Simulation summary

We ran rVV10 on a neutral Se vacancy (site 3 of 4) in TaW3Se4Te4 (P3m1) (36-atom cell, from the pure elements) and found that its formation enthalpy is 3.00 eV.
We ran TPSS on a neutral Ir vacancy (site 1 of 2) in orthorhombic Ir3O8W (Immm) (24-atom cell, chemical potentials of the pure elements) (remark: doubtful: it includes the strain energy of another functional's geometry) and found that its formation enthalpy is 1.53 eV.
When the (100) surface of ZrO2 (Pca21) (10.5 Å film) is calculated with GGA-PBE, the CBM depth below vacuum is 3.71 eV. Experiment gives ZrO2 (phase not stated) an electron affinity of 2.5 eV.
When Cu2InAlO4 (P2/m) is calculated with SevenNet-l3i5 (machine-learned potential), the arithmetic mean of the Voigt and Reuss shear moduli is 52.72 GPa, the Hill-averaged Young's modulus is 141.6 GPa and the polycrystalline Poisson's ratio ν (Hill average) is 0.343.
We ran r2SCAN meta-GGA on a (1 1 0)-oriented surface of Heusler Ga2IrLi (8.5 Å thick layer) and found that its electronic density of states near the Fermi level (within about 0.2 eV) is 0.379 states/eV per atom.
When tetragonal Pb2S2SeSn2Te (P4/mmm) is calculated with DFT-LDA, the mean atomic volume is 26.8 Å³ per atom.
When rhombohedral CuFe (R-3m) is calculated with GGA-PBEsol, the net spin moment is 1.25 μB per atom. Experimentally, CuFe (alloy, Fm-3m) has a saturation moment per atom of 1.162 μB (0 K, saturation magnetization).
We ran vdW-DF-cx on a (0 0 1)-oriented surface of NaCl-type lutetium monobismuthide (12.3 Å thick layer) and found that its work function φ is 3.92 eV.
We ran SevenNet-l3i5 (machine-learned potential) on a (0 1 0)-oriented surface of monoclinic Au2BaO4Pb (C2/m) (3.8 Å thick layer) and found that its surface energy γ is 0.29 J m⁻².
We ran PBE+rVV10L on a (1 0 0)-oriented surface of orthorhombic dicalcium stannate (Ca2SnO4) (Pbam) (8.6 Å thick layer) (remark: doubtful: it includes the strain energy of another functional's geometry) and found that its surface energy γ is 1.74 J m⁻².
We ran RPBE on Pb at the In position (site 1 of 2) in rhombohedral GaInP2 (R3m) (substitution level 1/8) (remark: doubtful: it includes the strain energy of another functional's geometry) and found that its substitution energy E_sub is 1.48 eV.
We ran GGA-PBEsol on a (11-20)-oriented surface of hexagonal molybdenum mononitride (MoN) (P6_3/mmc) (7.1 Å thick layer) and found that its ⟨d_NN⟩ is 2.086 Å, its z_max − z_min of the slab's atomic positions is 5.547 Å and its shortest interatomic distance is 2.031 Å.
When a (10-10)-oriented surface of hexagonal BiGaIIn (P6_3mc) (8.8 Å thick layer) is calculated with GGA-PBE, the work function φ is 4.45 eV.
When a (0 0 1)-oriented surface of monoclinic MoW (P2_1/m) (15.6 Å thick layer) is calculated with GGA-PBE, the surface energy γ is 2.98 J m⁻².
When tetragonal zinc aluminum selenide (ZnAl2Se4) (I-4) is calculated with r2SCAN meta-GGA, the second-order elastic constant C44 is 38.73 GPa, the polycrystalline Poisson's ratio ν (Hill average) is 0.245, the speed of sound (longitudinal, polycrystalline) is 4.367 km s⁻¹, the transverse elastic wave velocity in the polycrystal is 2.537 km s⁻¹ and the Debye temperature from elastic constants is 289.8 K.
We ran GGA-PBEsol on the (010) surface of CaMgC2N4 (C2/m) (5.2 Å film) and found that its CBM depth below vacuum is 1.74 eV.